DFT results

crystal, symmetry, system, method, remark, result, experiment
orthorhombic TbLaTe₆, "Amm2, No. 38", "sheet, 1-layer", r²SCAN, not the ground state, net spin moment 0.75 μ_B/atom, -
Cd3STe2, I-4m2, "(100) surface, 9.1 Å film", LDA, -, ionization energy 5.58 eV, -
orthorhombic InAl₄P₃As₂, "Imm2, No. 44", "(100) slab, 4.0 Å thin film", GGA-PBEsol, -, E_vac − E_CBM 3.80 eV, -
AlB2-type titanium diboride, "P6/mmm, No. 191", "neutral point defect Oᵢ, simulation box of 24 atoms", MS2, -, density of states within about 0.4 eV of the Fermi energy 0.182 states/eV per atom, -
HfPt₂S₆, -, sheet, PBE0@PBE, -, E_vac − E_CBM 4.11 eV, -
rhombohedral Zn₂TiSnO₆, "R3, No. 146", -, LDA, -, average volume per atom 10.5 Å3/atom, -
orthorhombic WSSe, "Imm2, No. 44", "sheet, 1-layer", revTPSS, -, calculated smallest direct gap 1.700 eV, "WSSe (alloy, P63/mmc): optical gap = 1.77 eV (1 layer, micro-photoluminescence peak)"
cubic NaLiSe, "F4̄3m, No. 216", "(110) slab, 18.4 Å thin film", GGA-PBE, "doubtful: the cells may differ in a second way, such as a distortion that only some of them made, so their differences needn't come from the stated change", nearest-neighbor distance averaged over all atoms 2.650 angstrom; height difference between the highest and lowest nuclei in the film 17.82 angstrom; shortest interatomic distance 2.537 angstrom, -
hexagonal tungsten(IV) sulfide, "P6₃/mmc, No. 194", "sheet, 4-layer-thick film", LDA, -, calculated smallest direct gap 1.831 eV, "bulk WS2 (P63/mmc): smallest direct gap = 1.98 eV (300 K, A exciton transition energy, exciton binding not added)"
rhombohedral copper gallium ditelluride, "R3̄m, No. 166", "(112̄0) slab, 6.0 Å thin film", GGA-PBE, -, nearest-neighbor distance averaged over all atoms 2.671 angstrom; height difference between the highest and lowest nuclei in the film 4.368 angstrom; shortest interatomic distance 2.608 angstrom, -
CoNiSi4, P4/mmm, "neutral Co-on-Ni antisite, 24-atom cell", GGA-PBE, -, average outward movement of the atoms coordinating the defect site -0.027 angstrom; maximum atomic displacement in the host lattice 0.027 angstrom, -
orthorhombic In₂PAs, "Pmn2₁, No. 31", "(100) slab, 4.3 Å thin film", WC, -, calculated Eg 1.66 eV, -
monoclinic BiSbTe₃, "P2/m, No. 10", "sheet, 3-layer-thick film", PBE+D3, doubtful: it includes the strain energy of another functional's geometry, cleaving energy 0.34 J/m², -
trigonal Sn₃Si₈Ge, "P31m, No. 157", -, GGA-PBEsol, -, D_calc 3.840 g/cm3; nearest-neighbor distance averaged over all atoms 2.426 angstrom; lattice parameter along the a axis 6.982 angstrom; cell parameter along the c axis 6.694 angstrom; avg. distance from Ge to its 4 NNs 2.466 angstrom; avg. distance from Si to its 4 NNs 2.465 angstrom, -
RhPb2, I4/mcm, "(101) surface, 8.9 Å film", GGA-PBEsol, -, density of states within about 0.2 eV of the Fermi energy 0.612 states/eV per atom, -
nickel, -, -, GGA-PBEsol, -, density of states within about 0.4 eV of the Fermi energy 1.487 states/eV per atom; spin polarization near EF -69.94 %; largest atomic spin magnetic moment 0.683 μB, "ordered moment = 0.6 μB (fcc, for Ni, 0 K, neutron diffraction)"